Calculated properties

[PBEsol] tetragonal RhCoAl2 (P4/mmm), ordered, space group P4/mmm, 33% unlike pairs: magnetic moment = 0.05 μB/atom
[r²SCAN+rVV10] tetragonal HfMn2Ni9 (P4/mmm): magnetic moment = 0.94 μB/atom
[HSE06] LaNiO2 (P4/mmm), at 10 GPa: magnetic moment = 0.24 μB/atom
[HSE12] orthorhombic V4CdO10 (Amm2), +0.75% uniaxial deformation along [001]: magnetic moment = 0.13 μB/atom
[mBEEF] hexagonal GdH3 (P63/mmc), -1% (0001) biaxial strain: magnetic moment = 1.75 μB/atom
[PBEsol] CsGdO2 (P63/mmc), +4.5% biaxial strain in the (0001) plane: magnetic moment = 1.75 μB/atom
[LAK] Ba2FeIr4Ge3 (P-4m2): magnetic moment = 0.43 μB/atom
[PBEsol] tetragonal MnFeIr2Co2In2 (P-4m2), ordered, space group P-4m2, 33% unlike pairs: magnetic moment = 1.16 μB/atom
[PBEsol+SOC] monoclinic Fe3Ni (P2/m), +2% uniaxial deformation along [100]: magnetic moment = 2.06 μB/atom
[HSE06] tetragonal UPt2In (I4/mmm): magnetic moment = 0.00 μB/atom
[LDA] tetragonal Co2IrNi3Ga2 (P-4m2): magnetic moment = 0.49 μB/atom
[mBEEF] Co3CuNi4 (P4/mmm), on the lattice of Co3CuAl4: magnetic moment = 1.07 μB/atom
[r²SCAN+rVV10] tetragonal Fe5Si (P4/mmm): magnetic moment = 2.04 μB/atom
[r2SCAN] calcite-type FeBO3, +1% uniaxial deformation along [0001]: magnetic moment = 0.00 μB/atom
[BEEF-vdW] ZrMnGe (I4/mmm): magnetic moment = 0.83 μB/atom
[HSE06] orthorhombic Co5Cu7 (Cmmm): magnetic moment = 0.85 μB/atom
[optPBE-vdW] rhombohedral Ru2Co4Cu (R3m): magnetic moment = 0.78 μB/atom
[r²SCAN+rVV10] rhombohedral VSTe (R-3m): magnetic moment = 0.45 μB/atom
[PBEsol] rhombohedral CrMnF6 (R-3): magnetic moment = 0.13 μB/atom
[r2SCAN] Ca2CoPO6 (Fm-3m): magnetic moment = 0.40 μB/atom
[HISS] orthorhombic MnCo2B4 (Immm): magnetic moment = 0.61 μB/atom
[r2SCAN] L12 Fe3Pt (Pm-3m), -0.5% (111) biaxial strain: magnetic moment = 2.33 μB/atom [observed: unstrained Fe0.75Pt0.25 (Pm-3m): saturation moment per atom 2.15 μB]
[PBEsol] cubic Sr2FeTaO6 (Fm-3m): magnetic moment = 0.48 μB/atom
[BEEF-vdW] HTT La2NiO4, sheared by +3.6% between the [100] and [001] axes (remark: not the ground state): magnetic moment = 0.18 μB/atom
[r²SCAN+D3(BJ)] triclinic C10H6Br2CuI4N2 (P-1): magnetic moment = 0.04 μB/atom
[HSE06] rhombohedral VIn3O6 (R3), ferromagnetic (10-10) planes stacked antiferromagnetically: magnetic moment = 0.00 μB/atom
[r2SCAN] orthorhombic Hf2TiVO8 (Pmm2), +0.8% uniaxial deformation along [010]: magnetic moment = 0.08 μB/atom
[r²SCAN+rVV10] tetragonal TiMnIrNi (P42/mmc), cell parameters taken from TiMnIrRu: magnetic moment = 1.04 μB/atom
[PBEsol] AgCo4Ni3 (C2/m): magnetic moment = 1.06 μB/atom
[TASK] hexagonal Laves phase Mn2Co3Ge (P63/mmc): magnetic moment = 2.22 μB/atom
[LDA] orthorhombic MnFe5GeGa (Amm2): magnetic moment = 1.28 μB/atom
[PBEsol] L10 NiFe (P4/mmm), sheared by +2.25% between the [001] and [100] axes: magnetic moment = 1.57 μB/atom [observed: unstrained Fe0.5Ni0.5 (alloy, Fm-3m): saturation moment per atom 1.56 μB (single crystal, 300 K, disordered, volume magnetization)]